| Compound | Space group | Case | expt. | Method | Remark | Result |
|---|---|---|---|---|---|---|
| orthorhombic Ti₂WCuAl₈ | Amm2, orthorhombic | Ga-on-Al substitution (Ga_Al) (next to 8 Al, 1 Cu, 2 Ti and 1 W), 1 out of 24 | - | DFT-PBEsol | - | density of states within about 0.4 eV of the Fermi level 0.444 states/eV per atom |
| hexagonal ZrCo₃Si₂ | P6/mmm, hexagonal | neutral Co vacancy (V_Co), 36-atom supercell | - | SOGGA11 | - | density of states within about 0.4 eV of the Fermi level 0.719 states/eV per atom |
| FeSi-type RuSi | - | Ni-on-Si substitution (Ni_Si), 1 out of 16 | - | r2SCAN+rVV10 | doubtful: the moment doesn't fit the electron count, so bands are partly filled on this k-mesh | computed gap between filled and empty levels 0.000 eV |
| tetragonal Nb₈Rh | I4/mmm, tetragonal | (110)-oriented surface, 20.5-Å-thick slab | - | DFT (r2SCAN) | - | surface energy 2.53 J/m2 |
| cubic LaIrGe | P2₁3, cubic | (001)-oriented surface, 6.5-Å-thick slab | - | MS-PBEl | - | work function 3.32 eV |
| Fe2Pt2Pd5 | C2/m | (010) surface, 5.7 Å film | - | hybrid DFT (HSE06) | doubtful: the cells may be in different spin or electronic states, so their differences needn't come from the stated change | density of states within about 0.2 eV of the Fermi level 0.388 states/eV per atom; spin polarisation near the Fermi level -37.31 %; largest spin moment on one atom 3.845 μB |
| rhombohedral Mg₂Cd₃Se₃Te₂ | R3m, rhombohedral | (112̄0)-oriented surface, 4.4-Å-thick slab | - | DFT-PBEsol | - | surface energy 0.29 J/m2 |
| LaZnHfAs3 | P21/m | neutral As vacancy (next to 2 Hf, 3 La and 1 Zn), 24-atom cell, from the pure elements | - | OFR2 | doubtful: it includes the strain energy of another functional's geometry | formation energy 2.57 eV |
| orthorhombic Na₂FeBr₄ | Cmmm, orthorhombic | Cl-on-Br substitution (Cl_Br) (4-fold site), 1 out of 16 | - | PBEsol+DMFT | - | largest lasting moment of a d shell in the paramagnet 3.889 μB; largest instantaneous moment of a d shell 3.904 μB |
| tetragonal Sr₂Ir₄SnSb₃ | P4̄m2, tetragonal | neutral Sb-on-Ir antisite (Sb_Ir) (site 3 of 3), 30-atom supercell | - | r2SCAN-L | - | density of states within about 0.4 eV of the Fermi level 0.553 states/eV per atom |
| SnMoSe4 | Cm | sheet, 4 layers | - | mBEEF | - | work function 5.75 eV |
| tetragonal Cu₄TlS₃ | P4/mmm, tetragonal | neutral S-on-Tl antisite (S_Tl), 32-atom supercell | - | DFT-PBEsol | - | density of states within about 0.4 eV of the Fermi level 0.504 states/eV per atom |
| LaPdSn | P-62m | (10-10) surface, 13.1 Å film | - | rev-vdW-DF2 | doubtful: it includes the strain energy of another functional's geometry | surface energy 1.20 J/m2 |
| Y2ScGa2 | P4/mbm | Hg substituting for Ga, 1 in 12 | - | DFT (r2SCAN) | - | lattice constant a 7.513 Å; lattice constant c 4.258 Å; mean distance from the doped site to its nearest neighbour 2.700 Å; change in volume per atom 0.849 % |
| tetragonal YCuOSe | P4/nmm, tetragonal | Li-on-Cu substitution (Li_Cu), 1 out of 8 | - | hybrid DFT (HSE06) | doubtful: it includes the strain energy of another functional's geometry | substitution energy -1.66 eV |
| tetragonal TaNb₂Si₂ | P4/mbm, tetragonal | - | - | rev-vdW-DF2 | - | density of states within about 0.2 eV of the Fermi level 0.607 states/eV per atom |
| trigonal Cs₂NaMnH₆ | P3̄m1, trigonal | (112̄0)-oriented surface, 6.2-Å-thick slab | - | r2SCAN+rVV10 | - | computed band gap 0.62 eV |
| rhombohedral Fe₇Rh | R3̄m, rhombohedral | neutral Fe vacancy (V_Fe) (next to 11 Fe and 3 Rh), 32-atom supercell | - | DFT-PBEsol | - | density of states within about 0.4 eV of the Fermi level 0.994 states/eV per atom; spin polarisation near the Fermi level 8.32 %; net spin moment of the cell 67.45 μB; largest spin moment on one atom 2.596 μB |
| tetragonal CsAgCl₃ | I4/mmm, tetragonal | Rb-on-Cs substitution (Rb_Cs), 1 out of 6 | - | MACE-MPA-0 (machine-learned potential) | - | substitution energy 0.17 eV |
| monoclinic Ga₄SiO₈ | C2/m, monoclinic | (001)-oriented surface, 15.1-Å-thick slab | - | HSEsol | - | ionization energy 7.78 eV |
| TaGa2Al | I4/mmm | - | - | PET-OMAD-S (machine-learned potential) | - | bulk modulus 132 GPa |
| monoclinic Cu₃Al₅ | C2/m, monoclinic | (100)-oriented surface, 13.9-Å-thick slab | - | MS-PBEl | doubtful | density of states within about 0.2 eV of the Fermi level 0.348 states/eV per atom |
| trigonal NbGe₂ | P3₂12, trigonal | Mo-on-Nb substitution (Mo_Nb), 1 out of 9 | - | hybrid DFT (HSE06) | - | substitution energy 0.90 eV |
| VSe2 | Cmce | sheet, 4 layers | VSe2 (P-3m1): work function = 5 eV (film, 1 layer, 300 K, synchrotron photoemission) | rVV10 | - | work function 5.47 eV |